palladium nickel silicide PdNiSi4 (space group R-3m) | GGA-PBEsol | cell volume per atom 14 Å³ per atom
Cu3Zn (space group P4/mmm) | DFT-LDA | cell volume per atom 11 Å³ per atom
francium zinc fluoride Fr2ZnF5 (space group P4/mmm), uniaxial [110] strain of +2% | PET-MAD-S 1.6 (machine-learned potential) | cell volume per atom 21 Å³ per atom
SrAu2InSn (space group Imm2) | HSE | cell volume per atom 25 Å³ per atom
sodium cesium niobium oxide Na2CsNbO4 (space group I-42m) | HISS | cell volume per atom 18 Å³ per atom
W2Ru2CN (space group Imm2) | r²SCAN | cell volume per atom 12 Å³ per atom
NbAl intermetallic (space group C2/m) | PET-OMat-S (machine-learned potential) | cell volume per atom 17 Å³ per atom
potassium cobalt oxide KCoO2 (space group P4/nmm), -1% (001) biaxial strain | r2SCAN+rVV10 (remark: not the ground state) | cell volume per atom 14 Å³ per atom; vs measured: unstrained KCoO2 (P4/nmm): volume = 14.36 Å³/atom (diffraction)
CsH2I4K (space group I422) | HSE | cell volume per atom 41 Å³ per atom
Al2AsGaP2 (space group P3m1), uniaxial [11-20] strain of +2% | PET-OMAD-S (machine-learned potential) | cell volume per atom 21 Å³ per atom
AsCdPSn (space group I212121) | GGA-PBEsol | cell volume per atom 26 Å³ per atom
InBSb2 (space group P-4m2), +1.6% uniaxial strain along [001] | PET-MAD-S 1.6 (machine-learned potential) | cell volume per atom 26 Å³ per atom
dihafnium sulfide (space group P63/mmc), +0.75% (0001) biaxial strain | MS-B86bl | cell volume per atom 19 Å³ per atom
TaMoIr10 intermetallic (space group C2/m) | PET-OMat-S (machine-learned potential) | cell volume per atom 15 Å³ per atom
GaO6PS (space group P312) | GGA-PBEsol | cell volume per atom 9 Å³ per atom
CsKHgF6 (space group P3m1) | GGA-PBEsol (remark: doubtful: two programs disagree under PBEsol) | cell volume per atom 18 Å³ per atom
gallium tin telluride Ga2SnTe4 (space group C2/m) | HSE12s (remark: doubtful: this method may have relaxed the cell to another structure than the given one) | cell volume per atom 34 Å³ per atom
titanium molybdenum aluminum nitride Ti2MoAlN2 (space group Imm2), at a pressure of 8 GPa | HISS (remark: doubtful: the cell may not be fully relaxed) | cell volume per atom 11 Å³ per atom
yttrium nitride Y3N2 (space group P-3m1) | r2SCAN+SOC | cell volume per atom 18 Å³ per atom
FeRh2In intermetallic (space group R-3m), +2% (0001) biaxial strain | r²SCAN (remark: not the ground state) | cell volume per atom 15 Å³ per atom
Ag2S3Si (space group Cc), uniaxial [010] strain of -3% | PBEsol+D3 | cell volume per atom 20 Å³ per atom
Ge3Si6Sn (space group I-4m2) | GFN1-xTB (tight binding) | cell volume per atom 24 Å³ per atom
alpha-SnS (space group Pnma), -0.75% biaxial strain in the (001) plane | MS1 (remark: doubtful: the cell may not be fully relaxed) | cell volume per atom 25 Å³ per atom; vs measured: unstrained SnS (Pnma): volume = 24.54 Å³/atom (diffraction)
Ga4AlPAs4 (space group R3m) | HSE | cell volume per atom 22 Å³ per atom